compound & space group & functional & volume per atom [Å^3/atom] & experiment \\
\hline
ZnSe$_{2}$·5H$_{2}$O & P2$_{1}$ & r2SCAN+rVV10 & 9.7 & - \\
Fr$_{2}$PaOF$_{5}$ & I4mm & r2SCAN+rVV10 & 23.5 & - \\
Cs$_{2}$BiSbO$_{4}$ & C2 & r2SCAN+rVV10 & 23.2 & - \\
K$_{4}$GeO$_{4}$ & C2/c & PBE & 19.5 & K4GeO4 (P-1): volume = 18.37 Å³/atom (diffraction) \\